[PBEsol] thiogallate-type cadmium aluminum selenide, +1.6% biaxial strain in the (001) plane: volume = 26 Å³/atom; vs expt.: unstrained CdAl2Se4 (I-4): volume 25.20 Å³/atom (diffraction)
[PET-OMAD-S (machine-learned potential)] tetragonal SnZnS2 (space group P4/mmm, #123): volume = 20 Å³/atom